Computed values

* orthorhombic MgSnO2 in No. 74, -3.6% uniaxial strain along [010]: LAK conduction-band effective mass 1.13 m_e
* orthorhombic TaMo3S8 in No. 44: GFN1-xTB (tight binding) calculated E_gap 0.0 eV
* tetragonal LaScAl2O6 in No. 121: SevenNet-l3i5 (machine-learned potential) softest optical mode frequency at q = 0 (negative if unstable) -196.2 cm^-1
* HfZrO4 in P-4m2, at 6 GPa: PBE softest optical mode frequency at q = 0 (negative if unstable) 98.29 cm^-1
* tetragonal VTaC2 in No. 123: SevenNet-l3i5 (machine-learned potential) V/N 10 A^3/atom
* MoSSe in P-3m1, P-3m1 order with 25% unlike pairs: PBE+D3(BJ) density 6.205 g cm⁻³, average nearest-neighbour interatomic distance 2.444 Å, length of lattice vector a 3.212 Å, length of lattice vector c 24.80 Å
* hexagonal Zr2AgC in No. 194: LDA density of states within about 0.2 eV of the Fermi energy 0.810 states/eV per atom
* trigonal InGaPSb in No. 156, +2.4% biaxial strain in the (0001) plane: PBE V/N 29 A^3/atom
* monoclinic InGaO3 in No. 8: r²SCAN V/N 12 A^3/atom; vs measured: InGaO3 (P63/mmc): volume 11.42 Å³/atom (diffraction)
* cubic Ba2MgIrO6 in No. 225, on the lattice of Sr2MgIrO6: PBE average nearest-neighbour interatomic distance 2.124 Å, average Ba-site bond length (12 nearest neighbors) 2.813 Å
* orthorhombic CoAg2Cu in No. 25, at 3 GPa: PBEsol longest Co–X distance (X = first-shell neighbor) 2.767 Å, ΔV/V -1.962 %
* rock-salt TiN in Fm-3m: PBEsol density of states within about 0.4 eV of the Fermi energy 0.401 states/eV per atom, highest Γ-point phonon frequency of the simulation cell 565.4 cm^-1
* tetragonal Th2PO2I in No. 99: MACE-MPA-0 (machine-learned potential) (remark: without LO-TO splitting) top zone-centre optical mode 464 cm^-1
* orthorhombic FePtPdNi in No. 65, -0.75% biaxial strain in the (001) plane: EAM (force field) E_strain 1.164 meV atom⁻¹, half-trace of the in-plane stress tensor (compression negative) -1.929 GPa
* monoclinic YInTaNbO8 in No. 3: MACE-MPA-0 (machine-learned potential) (remark: without LO-TO splitting) top zone-centre optical mode 770 cm^-1
* trigonal CdZn2S2Se in No. 156: PBEsol E_form -0.7 eV/atom
* hexagonal Pb3Si3N8 in No. 174: PBEsol V/N 14 A^3/atom
* monoclinic Mg2InAl3O8 in No. 8, on the lattice of Cd2InAl3O8: HSE06@PBE calculated direct gap Eg,dir 4.229 eV
* HfZrTi2N4 in Cm, +3% uniaxial strain along [010], other dimensions held: PET-MAD-S 1.6 (machine-learned potential) E_strain 11.50 meV atom⁻¹, stress along the uniaxial loading direction (positive for tension) 11.13 GPa
* trigonal TiMo3CN3 in No. 156, +1.12% shear strain between [1-100] and [0001]: LDA density of states within about 0.2 eV of the Fermi energy 0.303 states/eV per atom, E_strain 1.013 meV atom⁻¹, shear stress σs 2.940 GPa
* monoclinic HgZn5S4Se2 in No. 8, +1% biaxial strain in the (001) plane: r²SCAN V/N 22 A^3/atom
* monoclinic CaSn2CdO4 in No. 6: MACE-MPA-0 (machine-learned potential) V/N 19 A^3/atom
* PbTiO3 in Pm-3m, on the lattice of PbZrO3: PBE bulk modulus B0 80 GPa; vs measured: unstrained PbTiO3 (tetragonal perovskite, P4mm): bulk modulus 88 GPa (single crystal, Brillouin light scattering)
* orthorhombic Sc3TaO7 in No. 20, +1.6% biaxial strain in the (010) plane, other dimensions held: PBEsol calculated E_gap 3.4 eV
* rhombohedral In4C2Ge in No. 160: LDA E_form 0.8 eV/atom
* monoclinic In2AlAs3 in No. 6, +1.2% uniaxial strain along [100]: r²SCAN longest In–X distance (X = first-shell neighbor) 2.665 Å, avg. transverse strain εT -0.310 %
* HfSnS2Se2 in P3m1: GW (G₀W₀@LDA) calculated E_gap 0.5 eV
* ReO3-type WO3: PBEsol bulk modulus B0 247 GPa; vs measured: WO3 (P21/c): bulk modulus 27 GPa
* tetragonal Zn4SnSe5 in No. 139: PBEsol density of states within about 0.2 eV of the Fermi energy 0.194 states/eV per atom
* Ruddlesden-Popper Sr2TiO4: rigid-ion Morse (force field) (remark: without LO-TO splitting) top zone-centre optical mode 691 cm^-1; vs measured: highest zone-centre phonon 578 cm⁻¹ (powder, Raman)
* ilmenite ZnSnO3: PBEsol calculated direct gap Eg,dir 1.515 eV; vs measured: band gap 3.7 eV (powder, optical absorption)
* orthorhombic TiW in No. 65: CHGNet 0.3.0 (machine-learned potential) softest optical mode frequency at q = 0 (negative if unstable) 104.1 cm^-1